[DFT (PBE)] ordered Na0.25K0.75H (Pmmm): bulk elastic modulus = 15 GPa
[DFT (PBE)] cubic perovskite CaSnO3 (Pm-3m): electron band mass = 0.23 m_0
[DFT (PBE)] MgZn5O6 (R3): electron band mass = 0.19 m_0
[HSE06@PBE] ordered Ga0.25Al0.75N (Pm): calculated energy gap = 4.90 eV; vs observed: Ga0.25Al0.75N (alloy, wurtzite, P63mc): band gap = 5.25 eV (film, 300 K, deep-UV photoluminescence)